Computed values

With PET-OMAD-S (machine-learned potential), we obtain for CdHgZnSe3 in #8 (remark: without LO-TO splitting) a top optical phonon of 211 cm⁻¹. Calculations on NaCl-type CrTe with DFT (PBE) yield a bulk modulus of 60 GPa. Experiment gives CrTe (P63/mmc) a bulk modulus of 45.2 GPa. With DFT (PBE), we obtain for 2H-CuInO2 in #194 ((0001) plane strained biaxially by +2.4%) a volume of 14.7 Å³ per atom. As measured, unstrained CuInO2 (R-3m) has a volume of 13.60 Å³/atom (diffraction). Calculations on TaReSe3Te in #156 (P = 3 GPa) with PBE+D3(BJ) yield a lattice constant a of 3.393 Å, a lattice constant c of 12.27 Å, a density of 9.934 g/cm³, a mean distance to the nearest neighbour of 2.576 Å, a shortest distance from Re to its first shell of neighbours of 2.519 Å and a longest distance from Re to its first shell of neighbours of 2.521 Å.